formula, symmetry, theory, calculated G₀W₀ gap [eV], measured
monoclinic MgSbF5, #15, G0W0@r2SCAN, 8.08, -
Cd4BeTe5, I-4, G0W0@r2SCAN, 2.19, -
tetragonal Ag2CdSiO4, #82, G0W0@r2SCAN, 1.55, -
BiScO4, P2/c, G0W0@r2SCAN, 2.70, -
hexagonal strontium aluminate, #182, G0W0@r2SCAN, 6.44, SrAl2O4 (P21): band gap = 6.5 eV
monoclinic Bi2Si2O7, #12, G0W0@r2SCAN, 4.21, -
orthorhombic Ca2Ga2O5, #46, G0W0@r2SCAN, 4.84, -
monoclinic ordered Sc0.25Al0.75N, #6, G0W0@r2SCAN, 5.36, -